DFT results

With SevenNet-0 (machine-learned potential), we obtain for CuInO2 in P3m1 a mean atomic volume of 14.2 Å3/atom. When CuInO2 (R-3m) is measured, the volume is 13.60 Å³/atom (diffraction).

With Stillinger-Weber (force field), we obtain for Cd3HgTe4 in P3m1 (+1% biaxial strain in the (0001) plane) a strain energy Es of 1.631 meV/atom and a ⟨σ∥⟩ (tension positive) of 0.765 GPa.

Calculations on CoTi in Pm-3m (keeping the CoFe lattice) with PBE yield a DOS within ~0.2 eV of EF of 1.139 states/eV per atom and a max. atomic spin moment ms of 0.431 μB.

With PET-OMat-S (machine-learned potential), we obtain for NiAuSi2 in Pmn2_1 a mean atomic volume of 15.1 Å3/atom.

Calculations on FeAg in R-3m with LDA yield a DOS within ~0.2 eV of EF of 0.995 states/eV per atom, an average band velocity magnitude at EF of 3.638 10⁵ m/s, a spin polarization P close to the Fermi level of -68.28 % and a max. atomic spin moment ms of 2.742 μB.

Calculations on Bi2SiO5 in Cmc21 (+3.6% shear strain between [001] and [100]) with PBE yield a mean NN distance of 1.917 angstrom, a shortest bond length from O to its first coordination sphere of 1.621 angstrom and a distance from oxygen to the furthest atom in its first coordination sphere of 2.326 angstrom.

Calculations on W2MoSi6 in C222 (-1% (010) biaxial strain) with PBEsol yield a cell parameter a of 4.530 angstrom, a b-axis lattice constant of 7.976 angstrom, a c lattice constant of 6.528 angstrom, a density of 8.901 g/cm3, a mean NN distance of 2.533 angstrom and a shortest bond length from W to its first coordination sphere of 2.549 angstrom.

With WC, we obtain for BaCd2PAs in P4mm a hole effective mass mh* harmonically averaged over directions of 0.331 mₑ.

Calculations on Sc2BiAlO6 in R3 (keeping the Sc2InAlO6 lattice) with LDA yield a computed Eg of 2.79 eV.

With PBE, we obtain for Co2CrSi Heusler alloy a mean atomic volume of 11.2 Å3/atom.

With HSE06@PBE, we obtain for In3BP4 in Pm a computed Eg of 0.79 eV.

Calculations on LiPtGa2 in Fm-3m with WC yield a DOS within ~0.2 eV of EF of 0.224 states/eV per atom and an average band velocity magnitude at EF of 10.81 10⁵ m/s.

With vdW-DF-cx, we obtain for ordered Cd0.75Zn0.25Te0.5Se0.5 in Amm2 a conduction-band effective mass of 0.06 mₑ.

Calculations on ordered Hf0.6Zr0.4N in C2/m (+1.5% (001) biaxial strain) with SevenNet-l3i5 (machine-learned potential) yield a strain energy Es of 7.510 meV/atom and a ⟨σ∥⟩ (tension positive) of 6.619 GPa.

Calculations on NdAuPb in P63mc with r2SCAN+D3(BJ) (remark: doubtful: it includes the strain energy of another functional's geometry) yield a formation energy from the elements of -0.74 eV per atom.

Calculations on ordered Cd0.5Zn0.5O in Cm (+0.5% uniaxial strain parallel to [010]) with PBE yield a mean atomic volume of 14.4 Å3/atom.

Calculations on Ti4CN3 in Cmmm (+2.4% uniaxial strain parallel to [001]) with MACE-MPA-0 (machine-learned potential) yield a mean atomic volume of 9.8 Å3/atom.

With PBEsol, we obtain for TiBiFe2O6 in R3 (-2% (0001) biaxial strain) a mean atomic volume of 11.1 Å3/atom.

With PBEsol+U, we obtain for CdCoF4 in Cmmm (ferromagnetically ordered) a net magnetization of 0.50 μ_B/atom.

Calculations on TaNb4N5 in Cm (-3% uniaxial strain along [001]) with PBE yield a DOS within ~0.2 eV of EF of 0.111 states/eV per atom.

With PBE+D3(BJ), we obtain for ordered Ga0.5Al0.5P0.5Sb0.5 in Cm (keeping the GaAlAsSb lattice) a computed minimum direct band gap of 0.280 eV.

With PBE, we obtain for ordered GaSb0.25As0.75 in P-43m (keeping the In4SbAs3 lattice) (remark: doubtful) a lowest zone-centre optic mode frequency (negative when imaginary) of 71.87 cm^-1.

Calculations on ordered ReS1.5Se0.5 in P3m1 with PBE+D3(BJ) yield a density of 8.752 g/cm3, a mean NN distance of 2.413 angstrom, a cell parameter a of 3.140 angstrom, a c lattice constant of 12.17 angstrom and an average nearest-neighbor distance at the 6-coordinate Re site of 2.433 angstrom.

Calculations on zinc-blende HfC in F-43m with r2SCAN (remark: doubtful: it includes the strain energy of another functional's geometry) yield a formation energy from the elements of -0.49 eV per atom. As measured, HfC (Fm-3m) has a formation enthalpy of -209.6 kJ/mol, or -1.086 eV/atom.